{"compound": "SnGeSSe", "space_group": "R3m", "system": "(11-20) surface, 4.0 Å film", "method": "LDA", "ionization energy [eV]": 5.0}
{"compound": "rhombohedral antimony triselenide", "system": "atomically thin sheet, 2 layers", "method": "r²SCAN+D3(BJ)", "ionization energy [eV]": 5.3, "experiment": "Sb2Se3 (orthorhombic, Pbnm setting, Pnma): ionisation energy 5.13 eV ((100) face, XPS valence band edge and secondary electron cut-off)"}